Compound	Symmetry	Theory	Remark	Volume [Å³/atom]	measured
NaSmP2S6	P21/c	B3LYP	-	24.1	volume = 21.80 Å³/atom (diffraction)
orthorhombic ruthenium sesquisilicide	-	LAK	-	13.9	volume = 13.45 Å³/atom (diffraction)
Heusler SnMnCo2	-	BLYP	-	14.1	volume = 13.57 Å³/atom (diffraction)
orthorhombic lutetium monosilicide (LuSi)	Cmcm	optB86b-vdW	-	19.7	-
rhombohedral scandium(III) chloride (ScCl3)	R-3	r²SCANh	-	27.2	volume = 26.11 Å³/atom (293 K, diffraction)
Ba2B6O9(OH)4	P21	optB88-vdW	-	9.9	volume = 9.86 Å³/atom (296 K, diffraction)
L21 InZrPd2	-	HSE	-	17.8	-
hcp Co	P63/mmc	vdW-DF3-opt2	-	10.6	volume = 11.08 Å³/atom (diffraction)
Ba2In2Se5	Pbca	vdW-DF-cx	-	30.1	volume = 30.57 Å³/atom (diffraction)
KTiO(AsO4)	Pna21	HSE06+D3	-	14.1	volume = 14.57 Å³/atom (diffraction)
monoclinic trititanic acid (Ti3O5(OH)2)	C2/m	revTPSS	-	11.9	volume = 11.31 Å³/atom (300 K, diffraction)
CuCrO2	R-3m	PBE+U	-	11.4	volume = 10.91 Å³/atom (diffraction)
2H-tungsten diselenide	-	r²SCAN0	-	21.4	volume = 20.26 Å³/atom (diffraction)
YAG (yttrium aluminum garnet)	-	MS2	-	10.8	volume = 10.77 Å³/atom (293 K, diffraction)
half-Heusler LiCdP	F-43m	SCAN	-	18.7	-
monoclinic osmium digermanide (OsGe2)	C2/m	r²SCAN+rVV10	-	15.6	-
monoclinic tantalum tetrachloride (TaCl4)	C2/m	r²SCAN0	-	26.2	volume = 24.57 Å³/atom (diffraction)
orthorhombic Rb4GeP4Se12	Pca21	rVV10	-	30.2	volume = 30.18 Å³/atom (293 K, diffraction)
orthorhombic Ag8SiS6	Pna21	r²SCAN+D4	it relaxed far from the starting structure	19.4	volume = 19.59 Å³/atom (diffraction)
orthorhombic barium chromate (BaCrO4)	Pnma	PBE0	-	15.6	volume = 15.38 Å³/atom (diffraction)
triclinic niobium pentaiodide (NbI5)	P-1	r²SCAN+D3	-	39.1	volume = 37.95 Å³/atom (diffraction)
L12 Pt3Y	-	PET-OMat (a learned potential that was trained on PBE), at its own relaxed structure and not DFT's	-	17.5	volume = 16.93 Å³/atom (diffraction)
cubic AlNbNi2	Fm-3m	r²SCANh	-	13.1	-
orthorhombic CoLuC2	Amm2	r²SCAN+rVV10	-	11.2	-